First-principles data

Compound & Symmetry & Case & measured & Method & Remark & Result \\
\hline
TaV$_3$O$_8$ & Cmmm & +1.6% biaxial strain in the (100) plane, other dimensions held & - & PET-OMat-S (machine-learned potential) & - & E$_{strained}$ − E$_{unstrained}$ 9.709 meV/atom; average of the two in-plane principal stresses (tension taken as positive) 8.636 GPa \\
magnesium germanium nitride & R$\bar{3}$m & - & - & DFT (PBE) & - & elastic-constant Debye temperature T$_D$ 792.9 K \\
RhCuAl$_2$ & P4mm & - & - & r2SCAN meta-GGA & - & DOS near E$_F$ (about ±0.2 eV) 0.416 states/eV per atom; ⟨v$_F$⟩ 4.970 10⁵ m/s \\
InBiPBr & - & isolated sheet, +4% biaxial strain in its plane & - & MS2 & without LO-TO splitting & maximum zone-center phonon frequency (no LO-TO splitting) 242 cm-1 \\
MgZn4O5 & Cm & - & Zn0.8Mg0.2O (alloy, Fm-3m): smallest direct gap 4.73 eV (film, abstract says band gap) & HSE06@PBE & - & theoretical minimum vertical band gap 2.901 eV \\
Ag$_2$Cu$_3$NiSn$_2$ & Pm & - & - & DFT (PBE) & - & DOS near E$_F$ (about ±0.2 eV) 0.339 states/eV per atom \\
MoAlB MAB phase & Cmcm & at 10 GPa & - & SCAN & - & DOS near E$_F$ (about ±0.2 eV) 0.204 states/eV per atom \\
gadolinium bismuthide & Fm$\bar{3}$m & +1.6% biaxial strain in the (111) plane & - & DFT-LDA & doubtful & DOS near E$_F$ (about ±0.2 eV) 0.162 states/eV per atom; spin polarization near the Fermi level 15.54 % \\
AlB$_5$N$_6$ & P$\bar{6}$m2 & - & - & HSE06 hybrid DFT & - & theoretical electronic band gap 3.99 eV \\
ordered AlP$_{0.25}$As$_{0.75}$ & Pmm2 & +2.25% biaxial strain in the (001) plane, other dimensions held & - & r2SCAN meta-GGA & - & orientationally averaged effective hole mass (harmonic average) 0.274 m₀; E$_{strained}$ − E$_{unstrained}$ 12.12 meV/atom; average of the two in-plane principal stresses (tension taken as positive) 3.716 GPa \\
Y$_2$Sc$_2$InN$_5$ & R3m & - & - & LAK & - & theoretical minimum vertical band gap 1.832 eV \\
HgAlGaSe4 & I-4 & - & - & PBEsol+D3 & doubtful: it includes the strain energy of another functional's geometry & formation energy per atom -0.58 eV atom⁻¹ \\
Li2MnF6 & P42/mnm & -1.6% biaxial strain in the (001) plane & - & DFT (PBEsol) & - & lattice parameter a 4.497 Å; lattice constant c 8.859 Å; mass per unit volume 3.389 g/cm^3; mean nearest-neighbour distance 1.846 Å; shortest F–X distance (X in the first shell) 1.810 Å; longest F–neighbour distance in the first coordination sphere 2.040 Å \\
Pd3Ni4Ge4Si & I4mm & +2% biaxial strain in the (001) plane, other dimensions held & - & DFT (PBEsol) & - & DOS near E$_F$ (about ±0.4 eV) 0.442 states/eV per atom; E$_{strained}$ − E$_{unstrained}$ 10.63 meV/atom; average of the two in-plane principal stresses (tension taken as positive) 6.114 GPa \\
Ba$_3$ZrTi$_2$O$_9$ & P4mm & +1.2% uniaxial strain along [100] & - & PET-OMat-S (machine-learned potential) & - & volume 14.0 Å³ per atom \\
InGa$_5$Te$_5$Se & - & isolated sheet & - & DFT (PBE) & doubtful & ionization potential (IP) 5.26 eV \\
InGa$_3$Se$_2$S$_2$ & P3m1 & at 1.5 GPa & - & SevenNet-0+D3(BJ) (machine-learned potential) & - & volume 23.4 Å³ per atom \\
Hf$_2$ZrTiO$_8$ & Cm & -3% biaxial strain in the (010) plane, other dimensions held & - & DFT (PBE) & - & electron effective mass 0.88 m₀ \\
Nb5Si3 & I4/mcm & +3% biaxial strain in the (001) plane & - & WC & - & DOS near E$_F$ (about ±0.4 eV) 0.462 states/eV per atom \\
ordered Mg$_{0.4}$Zn$_{0.6}$O & Imm2 & -3% uniaxial strain along [100] & Mg0.4Zn0.6O (alloy, wurtzite, P63mc): optical gap 4.35 eV (film, 298 K, approximate, excitonic absorption edge, barrier layers, optical transmittance) & DFT (PBE) & - & theoretical minimum vertical band gap 1.465 eV \\
ordered Mg$_{0.5}$Zn$_{0.5}$Se & Pmn2$_1$ & - & - & WC & - & lowest zone-center optical phonon frequency (negative if imaginary) 48.74 cm-1 \\
ordered Sn$_{0.25}$Ge$_{0.75}$Se & Pm & - & - & rev-vdW-DF2 & - & electron effective mass 0.23 m₀ \\
In3GaAs4 & R3m & - & In3GaAs4 (alloy, F-43m): band gap 0.57 eV (13 K, photoluminescence) & HSE06 hybrid DFT & - & theoretical minimum vertical band gap 0.323 eV \\
PdCo7 & Fmmm & - & - & PET-OMat-S (machine-learned potential) & - & VRH shear modulus G 85.32 GPa; modulus of elasticity (Hill average) 220.6 GPa; Poisson's ratio (Voigt–Reuss–Hill average) 0.293; v$_L$ (polycrystal) 5.577 km/s; speed of sound (shear waves, polycrystal) 3.019 km/s; elastic-constant Debye temperature T$_D$ 444.3 K \\
LaBiLu$_2$O$_6$ & Pm & - & - & RPBE & doubtful: it includes the strain energy of another functional's geometry & formation energy per atom -2.62 eV atom⁻¹ \\
zinc(II) sulfide & F$\bar{4}$3m & on the lattice of ZnSe & unstrained ZnS (F-43m): highest zone-centre phonon 278 cm⁻¹ (at 16 K, by Raman scattering) & SevenNet-l3i5 (machine-learned potential) & without LO-TO splitting & maximum zone-center phonon frequency (no LO-TO splitting) 180 cm-1 \\
RuPtMn2 & F-43m & - & - & AM05 & not the ground state; doubtful & DOS near E$_F$ (about ±0.2 eV) 1.483 states/eV per atom; ⟨v$_F$⟩ 2.266 10⁵ m/s; spin polarization near the Fermi level 10.97 %; maximum spin magnetic moment on a single atom 2.806 μB \\
TiCoNi$_2$Al$_4$ & Pm & - & - & rSCAN & - & DOS near E$_F$ (about ±0.2 eV) 0.517 states/eV per atom \\
CuSn$_3$ & P6$_3$/mmc & - & - & r2SCAN+D3(BJ) & doubtful & DOS near E$_F$ (about ±0.2 eV) 0.508 states/eV per atom \\
Sc2CuZnSi4 & P-4m2 & - & - & DFT (PBEsol) & - & volume 15.2 Å³ per atom \\
ScAlP$_2$ & P4/mmm & - & - & SevenNet-l3i5 (machine-learned potential) & - & bulk modulus B$_0$ 97 GPa \\
ordered Al$_{0.75}$Ga$_{0.25}$As & P$\bar{4}$3m & +4.5% biaxial strain in the (111) plane & - & GFN1-xTB (tight binding) & - & E$_{strained}$ − E$_{unstrained}$ 30.79 meV/atom; average of the two in-plane principal stresses (tension taken as positive) 4.590 GPa \\